Calculated properties

According to GW (G0W0 from PBEsol), cubic perovskite barium titanate has a calculated smallest direct gap of 3.294 eV. Experimentally, it has a band gap of 3.41 eV (thermal gap from high-temperature equilibrium conductivity (above 600 C), conductivity minimum vs PO2).
At the GW (G0W0 from PBE) level, CdI2-type magnesium bromide shows a calculated smallest direct gap of 6.609 eV. Measurements on it find a band gap of 8.2 eV.
At the GW (G0W0 from PBE) level, tetragonal mercuric bromide [No. 137] shows a calculated smallest direct gap of 2.381 eV. In experiments on HgBr2 (Cmc21), the band gap is 3.3 eV.
At the DFT-HSE06 level, orthorhombic WMoS4 [No. 51] (P = 2 GPa) shows a calculated smallest direct gap of 1.965 eV. In experiments on Mo0.5W0.5S2 (alloy, P63/mmc) at ambient pressure, the smallest direct gap is 1.86 eV (300 K, A exciton transition energy, exciton binding not added).